Simulation summary

compound & space group & case & functional & remark & result & expt. \\
\hline
orthorhombic Ni$_{2}$OSBr$_{2}$ & Pmm2 & at 4.5 GPa & rev-vdW-DF2 & - & magnetic moment 0.07 μB per atom & - \\
trigonal TiHfS$_{4}$ & P-3m1 & - & PBE+D3(BJ) & - & formation energy -1.54 eV per atom & - \\
monoclinic SiCO$_{4}$ & P2$_{1}$ & +2.4% biaxial strain in the (010) plane, other dimensions held & DFT-PBE & - & energy relative to the unstrained cell 6.089 meV/atom; mean in-plane stress, positive in tension 3.810 GPa & - \\
orthorhombic NbZr$_{2}$HfO$_{8}$ & Pmm2 & - & DFT-PBE & - & volume 11.3 Å³ per atom & - \\
trigonal IrTe$_{2}$ & - & +1.5% biaxial strain in the (11-20) plane & r2SCAN+D3(BJ) & - & density of states within about 0.2 eV of the Fermi level 0.548 states/eV per atom; mean Fermi velocity 5.723 10⁵ m/s; energy relative to the unstrained cell 2.406 meV/atom; mean in-plane stress, positive in tension 1.126 GPa & - \\
tetragonal Al$_{5}$P$_{3}$As$_{2}$ & I-4m2 & -2.25% biaxial strain in the (110) plane, other dimensions held & rSCAN & - & energy relative to the unstrained cell 13.68 meV/atom; mean in-plane stress, positive in tension -4.739 GPa & - \\
ScAl3C3 & P63/mmc & +1.5% biaxial strain in the (0001) plane & DFT (r2SCAN) & without LO-TO splitting & highest zone-center phonon 853 cm⁻¹ & - \\
orthorhombic Nb$_{2}$O$_{5}$ & Pbam & - & LAK & doubtful: it includes the strain energy of another functional's geometry & energy relative to the I4/mmm structure -79.35 meV/atom & - \\
MoS2 & - & sheet & DFT (r2SCAN) & - & electron affinity 4.39 eV & - \\
triclinic Ag$_{4}$TeO$_{5}$ & P-1 & +1% biaxial strain in the (010) plane & revPBE+D3(BJ) & doubtful: so small a gap may close between the k-points & computed band gap 0.02 eV & - \\
trigonal Au$_{3}$CsO$_{2}$ & P-3m1 & - & DFT-PBE & - & hole mass (harmonic mean over directions) 0.634 m_e & - \\
Co2C & Pnnm & +3.6% biaxial strain in the (001) plane, other dimensions held & DFT-PBE & - & mean distance to the nearest neighbour 1.915 Å; shortest distance from C to its first shell of neighbours 1.915 Å; longest distance from C to its first shell of neighbours 1.960 Å & - \\
IrCuAl2 & P4/mmm & - & DFT-PBE & - & lattice constant a 2.997 Å; lattice constant c 6.031 Å; density 9.496 g/cm³; mean distance to the nearest neighbour 2.595 Å; shortest distance from Ir to its first shell of neighbours 2.612 Å; longest distance from Ir to its first shell of neighbours 2.612 Å & - \\
monoclinic ZrY$_{2}$O$_{5}$ & C2/c & +0.75% biaxial strain in the (001) plane & DFT-PBEsol & - & energy relative to the unstrained cell 1.214 meV/atom; mean in-plane stress, positive in tension 1.943 GPa & - \\
trigonal W$_{4}$Se$_{7}$Te & P3m1 & - & DFT-PBE & - & hole mass (harmonic mean over directions) 1.111 m_e & - \\
tetragonal NbSiAs & P4/nmm & - & DFT-PBEsol & - & formation energy -0.69 eV per atom & - \\
Hf$_{2}$S$_{3}$Se & - & ultrathin sheet & DFT-PBE & - & lattice constant a 3.681 Å; lattice constant b 6.373 Å; mean distance to the nearest neighbour 2.575 Å; height between the outermost atoms 3.066 Å & - \\
trigonal Sn$_{6}$PdAu$_{5}$ & P-3m1 & - & vdW-DF & - & formation energy -0.10 eV per atom & - \\
tetragonal Cd$_{2}$SeS & P-4m2 & -0.75% biaxial strain in the (001) plane & DFT-PBE & - & lattice constant a 4.245 Å; lattice constant c 6.113 Å; density 5.063 g/cm³; mean distance to the nearest neighbour 2.595 Å; shortest distance from Se to its first shell of neighbours 2.658 Å; longest distance from Se to its first shell of neighbours 2.658 Å & - \\
rhombohedral LaBa$_{2}$SbO$_{6}$ & R-3 & - & DFT-PBE & doubtful & shear modulus (Hill average) 28.53 GPa; Young's modulus (Hill average) 79.06 GPa; elastic constant C11 167.0 GPa; elastic constant C12 106.5 GPa; elastic constant C44 36.42 GPa & - \\
orthorhombic SnHfSrPbO$_{6}$ & Pmmm & at 6 GPa & vdW-DF-cx & doubtful & electron effective mass 0.51 electron masses & - \\
orthorhombic SnZnLa & Ima2 & - & DFT-PBEsol & - & density of states within about 0.2 eV of the Fermi level 0.586 states/eV per atom & - \\
rhombohedral NbLiO$_{3}$ & R3c & +2.4% biaxial strain in the (10-10) plane & HSE06@PBE & - & computed band gap 5.30 eV & unstrained NbLiO3 (R3c): band gap 4.0 eV (approximate value) \\
monoclinic HfMgK$_{2}$O$_{4}$ & C2/m & -2% uniaxial strain along [001] & DFT-PBEsol & - & lattice constant a 12.27 Å; lattice constant b 3.210 Å; lattice constant c 5.422 Å; density 5.420 g/cm³; mean distance to the nearest neighbour 2.237 Å; shortest distance from K to its first shell of neighbours 2.663 Å & - \\
hexagonal NaCd$_{2}$ & P6$_{3}$/mmc & at 6 GPa & DFT-PBEsol & - & density of states within about 0.2 eV of the Fermi level 0.292 states/eV per atom & - \\
monoclinic Sn$_{3}$CdO$_{4}$ & Cm & - & GW (G0W0@PBE) & - & computed smallest direct gap 1.263 eV & - \\
tetragonal Ni$_{2}$CaP$_{2}$ & I4/mmm & +1.2% uniaxial strain along [001] & DFT-PBEsol & - & lattice constant a 3.849 Å; lattice constant c 9.370 Å; density 5.249 g/cm³; mean distance to the nearest neighbour 2.399 Å; shortest distance from Ca to its first shell of neighbours 2.959 Å; longest distance from Ca to its first shell of neighbours 3.032 Å & unstrained Ni2CaP2 (I4/mmm): a = 3.916, c = 9.363 Å \\
monoclinic RuSbS & P2$_{1}$/c & -0.75% uniaxial strain along [010] & DFT-PBEsol & - & computed band gap 0.94 eV & - \\
orthorhombic Ti$_{2}$NbZrO$_{8}$ & C222 & +1.6% biaxial strain in the (010) plane & DFT (LDA) & doubtful: the average over energy may be far from the value at the Fermi level itself, and can even change the other way & density of states within about 0.4 eV of the Fermi level 0.355 states/eV per atom & - \\
trigonal AlGaN$_{2}$ & P3m1 & -2% biaxial strain in the (0001) plane & HSE06@PBE & - & computed band gap 4.16 eV & - \\
D022 Al$_{3}$Nb & - & - & DFT-PBE & doubtful & Drude plasma energy (in the basal plane) 1.559 eV; Drude plasma energy (along c) 1.763 eV; resistivity times mean free path, ρλ (along c) 55.09 10⁻¹⁶ Ω m² & - \\
cubic SiO$_{2}$ & Fd-3m & at 1.5 GPa & DFT (LDA) & - & computed smallest direct gap 5.309 eV & SiO2 (P42/mnm) at ambient pressure: optical gap 8.75 eV (single crystal, 290 K, optical absorption threshold) \\